1. Cd4Sb2Te in No. 139: HSEsol+SOC calculated bandgap 0.00 eV
2. C2HgN2Se2 in No. 14: HSEsol calculated bandgap 3.25 eV
3. potassium metathiosilicate in No. 12: HSE06 calculated bandgap 3.86 eV
4. beta-indium(II) selenide: HSE06+D3 calculated bandgap 1.27 eV; vs measured: band gap 1.34 eV (12 K, photoluminescence)